[WC] YScGaN3 (P3m1): cell volume per atom = 11.6 Å³/atom
[GGA-PBE] polarite (BiPd): cell volume per atom = 21.9 Å³/atom; vs measured: volume = 20.90 Å³/atom (diffraction)
[PW91] C15 ZrW2, [111] axis strained uniaxially by +2.4%: cell volume per atom = 18.9 Å³/atom; vs measured: unstrained ZrW2 (Fd-3m): volume = 18.51 Å³/atom (diffraction)
[PET-OMat-S (machine-learned potential)] La4NiOS6 (P63mc): cell volume per atom = 21.9 Å³/atom
[MACE-MPA-0 (machine-learned potential)] Ti4CoNi3Si4 (Pm): cell volume per atom = 13.2 Å³/atom
[PET-OMat-S (machine-learned potential)] BaCu3O4 (Cmmm), biaxially strained by +2% in the (001) plane: cell volume per atom = 15.8 Å³/atom; vs measured: unstrained BaCu3O4 (Cmmm): volume = 14.80 Å³/atom (diffraction)
[RPBE] Li3Al2 (R-3m): cell volume per atom = 16.6 Å³/atom
[PBE+D4] ordered Mg0.75Zn0.25O (Pm-3m): cell volume per atom = 9.8 Å³/atom